DFT results

| Compound | Symmetry | Theory | Mean atomic volume [Å³ per atom] | expt. |
|---|---|---|---|---|
| Ni2In | C2/m | PBEsol | 14 | Ni2In (P63/mmc): volume 12.97 Å³/atom (diffraction) |
| BiInSb2Te6 | Imm2, orthorhombic | PET-OMat-S (machine-learned potential) | 33 | - |